Calculated properties

| crystal | space group | case | functional | remark | result | experiment |
|---|---|---|---|---|---|---|
| SnTi2S2Se4 | No. 156 | - | OFR2 | - | electronic DOS in a window of about ±0.2 eV centered on the Fermi energy 0.130 states/eV per atom | - |
| BaRhO6Br | No. 149 | - | revM11 | - | computed band gap E_g 7.5 eV | - |
| NaCl-type CdS | - | +3.6% (111) biaxial strain | r2SCAN | - | average volume per atom 21 Å3/atom | unstrained CdS (F-43m): volume 24.81 Å³/atom (diffraction) |
| ScAl2BP4 | No. 44 | - | r2SCAN | - | E_f -0.3 eV per atom | - |
| Ga2SSe2 | No. 9 | - | PBEsol | - | unit-cell parameter a 11.45 angstrom; lattice parameter b 6.555 angstrom; c 7.315 angstrom; mass density 4.647 g cm⁻³; conventional-cell β 120.9 degrees | - |
| BaAs2O6 | No. 15 | uniaxial [001] strain of +1.5% | PBEsol | - | strain energy per atom 1.146 meV atom⁻¹; uniaxial normal stress (compression negative) 1.885 GPa | - |
| Fe4ZnGaN2 | No. 187 | - | r²SCAN+rVV10 | - | E_f 0.0 eV per atom | - |
| Ca4ZnCu5Sn2 | No. 38 | - | PET-OMAD-S (machine-learned potential) | without LO-TO splitting | highest phonon wavenumber at q = 0 (without LO–TO splitting) 207 cm^-1 | - |